First-principles data

Sr2Ni3 (space group P-3m1) by DFT (PBEsol) → volume 24.2 Å³/atom
Sn2GeTe2Se2 (space group C2/m) by HSE06 hybrid DFT → volume 28.0 Å³/atom
Pd5Ag3 (space group Cmmm) by DFT-LDA → volume 14.8 Å³/atom
tetragonal Ge1 V7 (space group I4/mmm, #139) by DFT (PBEsol) → volume 13.1 Å³/atom
MgSc3Ru2 (space group P4/mmm) by DFT (PBEsol) → volume 18.4 Å³/atom
VMo2 (space group Cmcm) by r2SCAN+SOC → volume 14.8 Å³/atom
tetragonal ordered MoGe0.5Si1.5 (space group P4mm, #99) by DFT (PBEsol) → volume 13.7 Å³/atom
ZrTe2 (space group R-3m) by r2SCAN+D3(BJ) → volume 31.9 Å³/atom
monoclinic Cd5 S2 Se2 Te1 (space group Cm, #8) by PET-OMAD-S (machine-learned potential) → volume 27.8 Å³/atom
ScNi2B2C (space group I4/mmm) by r2SCAN+rVV10 → volume 9.9 Å³/atom
B2PN (space group Amm2) by DFT-LDA → volume 11.8 Å³/atom
orthorhombic Pb1 Rb4 Sn1 Zn2 (space group Amm2, #38) by vdW-DF-cx → volume 37.6 Å³/atom
VSn2 (space group P6422) by r2SCAN meta-GGA (remark: doubtful) → volume 19.7 Å³/atom [measured: VSn2 (Fddd): volume 20.24 Å³/atom (diffraction)]
cubic Cu1 Nb3 (space group Pm-3n, #223) by HSE06 hybrid DFT → volume 16.5 Å³/atom
orthorhombic Gd1 O6 Sc2 Y1 (space group Pmn21, #31) by r2SCAN meta-GGA → volume 12.4 Å³/atom
orthorhombic Ga1 Hf1 Sb2 Zr5 (space group Amm2, #38) by BEEF-vdW → volume 22.0 Å³/atom
BaSrPdAg (space group C2) by r2SCAN meta-GGA → volume 31.3 Å³/atom
hexagonal Al3 Ge1 Mn1 Si1 Y3 (space group P-6, #174) by MS2 → volume 19.2 Å³/atom
trigonal O8 U3 (space group P-31m, #162) by r2SCAN meta-GGA → volume 13.5 Å³/atom [measured: volume 15.12 Å³/atom (diffraction)]
orthorhombic Au4 Ba3 (space group Immm, #71) by MACE-MPA-0 (machine-learned potential) → volume 32.8 Å³/atom
Ni3Sn-type La3Al (space group P63/mmc, #194) by DFT (PBEsol) → volume 29.1 Å³/atom
HfPt2S3Se3 (space group Cm) by MACE-MPA-0+D3(BJ) (machine-learned potential) → volume 20.9 Å³/atom
ScTi3 (space group Cmcm) by r2SCAN meta-GGA → volume 18.8 Å³/atom
BiSbSSeTe (space group Pm) by HSE06+D3 → volume 29.5 Å³/atom
Cr3CAs (space group Cmcm) by r2SCAN meta-GGA (remark: not the ground state) → volume 11.7 Å³/atom
Sc6C2Bi3 (space group I4/mmm) by DFT (PBEsol) → volume 21.1 Å³/atom
monoclinic Ge1 O8 Sc4 (space group C2/m, #12) by SevenNet-l3i5+D3(BJ) (machine-learned potential) → volume 12.1 Å³/atom
orthorhombic Ni5 V1 (space group Cmmm, #65) by r2SCAN+rVV10 → volume 10.6 Å³/atom
tetragonal Ca4 Ga2 Ge1 Ir4 Si1 (space group I4mm, #107) by GAM → volume 21.2 Å³/atom
monoclinic Cu1 Ga3 In1 (space group P21/m, #11) by PET-OMat-S (machine-learned potential) → volume 18.8 Å³/atom
tetragonal ordered CdS0.2Te0.8 (space group I-4m2, #119) by Stillinger-Weber (force field) → volume 32.0 Å³/atom
orthorhombic C1 Si4 Sn1 (space group Imm2, #44) by DFT (PBEsol) → volume 18.3 Å³/atom